Calculated properties

- gupeiite (Fe$_3$Si), ε_[110] = -3.6%, uniaxial: HSE calculated energy gap 0.00 eV [lab value: unstrained Fe3Si (Fm-3m): band gap 0 eV (metallic, no gap)]
- Mg₂Cd₄SeSTe₄ (No. 8): HSE calculated energy gap 1.63 eV
- AlGa$_3$P$_2$Sb$_2$ (Cmm2, orthorhombic), uniaxial ε_[001] = +4.5%, ε$_⊥$ = 0: GW (G0W0 from HSE06) calculated energy gap 0.92 eV
- ordered Hf$_{0.5}$Zr$_{0.5}$S$_2$ (C2/m, monoclinic): DFT-LDA calculated energy gap 0.70 eV
- C$_6$HfNb$_3$Ta$_2$ (P3m1, trigonal): v2-sregTM calculated energy gap 0.00 eV
- 2H-WS2 (P63/mmc), +2.25% uniaxial strain along [11-20], other dimensions held: r2SCAN+D3(BJ) calculated energy gap 1.04 eV [lab value: unstrained WS2 (P63/mmc): band gap 1.38 eV]
- 10H-CSi (P3m1, trigonal), at 16 GPa: r²SCAN calculated energy gap 2.38 eV [lab value: CSi (phase not stated) at ambient pressure: band gap 3.0 eV (298 K)]
- 2H-GaS, ε_[0001] = -2.25%, uniaxial: vdW-DF3-opt2 calculated energy gap 1.37 eV [lab value: unstrained GaS (beta polytype, hexagonal, P63/mmc): band gap 2.59 eV (77 K)]